1. HfSiSe [P4/nmm], (100) surface, 8.9 Å film: PBE work function Φ 4.58 eV
2. HfNbN2 [P-6m2, No. 187]: PBE lowest optical phonon frequency at Γ (imaginary shown as negative) 131.5 cm-1
3. 4H-silver (0001) surface, film thickness 7.0 Å: r2SCAN (remark: doubtful) work function Φ 4.42 eV [experiment: Ag (Fm-3m): work function 4.6 eV]
4. orthorhombic PtSi [Pnma]: PET-OMat-S (machine-learned potential) cell volume per atom 15.3 A^3/atom [experiment: volume 14.79 Å³/atom (diffraction)]